Formula & Symmetry & System & experiment & Functional & Remark & Result \\
\hline
PtBe3Te4 & P42/mmc & - & - & HSE06 & - & calculated band gap 1.8 eV \\
Al2Be12Mg3N12 & P-31m & - & - & HSE06 & - & energy of formation -1.1 eV per atom \\
IrK3B & P4/nmm & - & - & r2SCAN & - & energy of formation -0.1 eV per atom \\
cubic SnO2 & Pa-3 & - & SnO2 (P42/mnm): band gap 3.5 eV (approximate) & HSE06 & - & calculated band gap 2.6 eV \\
NbTiDyCaO4N2 & Pm & - & - & HSE06 & 4f levels left out & calculated band gap 2.9 eV \\
MgCd3Sb8 & C222 & (221) surface & - & r2SCAN+rVV10 & - & surface energy 0.5 J/m² \\
In4Te2S & P21212 & - & - & r2SCAN+rVV10 & - & energy of formation -0.4 eV per atom \\
FeGeO3 & P-1 & - & FeGeO3 (C2/c): volume 11.41 Å³/atom (diffraction) & r2SCAN+U & - & volume 11 Å³ per atom \\
Ga3Na4Si3O12Br sodalite & - & - & - & r2SCAN & - & calculated band gap 4.8 eV \\
InTlSe2 & I4/mcm & - & - & r2SCAN+rVV10 & - & lattice thermal conductivity in its best direction at 300 K by the Boltzmann equation in r2SCAN 1.42 W/(m K) \\
ordered Cd0.875Zn0.125Te & F-43m & - & - & r2SCAN+rVV10 & - & density 5.76 g/cm³; energy above competing phases 7 meV/atom; cohesive energy 2.45 eV/atom \\
TaTiCrO6 & P42nm & - & - & r2SCAN+U & - & volume 11 Å³ per atom \\
MoB & I41/amd & - & density 8.8 g/cm³ (α) & r2SCAN & - & density 8.61 g/cm³; energy above competing phases -107 meV/atom; cohesive energy 6.44 eV/atom; states at Fermi level 0.31 per eV per atom \\
Cs3Cu5O4 & C2/m & - & - & r2SCAN+U & - & energy of formation -1.0 eV per atom \\
Mg3Ca3LiNa2Sb2PTe3 & P31m & - & - & r2SCAN & - & net moment 0.0 μB per atom \\
Al4SrC2N2 & P42/m & - & - & r2SCAN & - & shear modulus 107 GPa; Young's modulus 261 GPa \\
SrPb2CdO6 & R3 & - & - & r2SCAN & - & bulk modulus 115 GPa \\
Al2BaSb2O7 & R32 & - & - & r2SCAN+rVV10 & - & bulk modulus 64 GPa \\
karrooite (Ti2MgO5) & Cmcm & non-spin-polarized & Ti2MgO5 (pseudobrookite, Cmcm): band gap 3.4 eV & r2SCAN+U & - & calculated band gap 3.4 eV \\
ScAu2LuS4 (111) surface & Pmc21 & - & - & r2SCAN & - & surface energy 0.6 J/m² \\
SnNb5TiTe & Pmm2 & - & - & r2SCAN+rVV10 & - & energy of formation -0.3 eV per atom \\
rock-salt YN (100) surface & - & - & - & r2SCAN & - & surface energy 1.1 J/m² \\
pyrite FeS2 & - & - & thermal conductivity 37.9 W/(m K) (pyrite, 273 K) & Boltzmann equation in r2SCAN & - & share of the lattice thermal conductivity that is tunnelling between modes at 300 K by the Boltzmann equation in r2SCAN 1.00 %; ratio of the best direction's lattice thermal conductivity to the worst's at 300 K by the Boltzmann equation in r2SCAN 1.00; lattice thermal conductivity in its worst direction at 300 K by the Boltzmann equation in r2SCAN 42.59 W/(m K); mean width of the phonons, as a share of their frequency, at 300 K by the Boltzmann equation in r2SCAN 0.20 %; mean lattice thermal conductivity in r2SCAN at 300 K 42.59 W/(m K) \\
Ba2PdP2O8 & C2/m & - & - & r2SCAN & - & net moment 0.0 μB per atom \\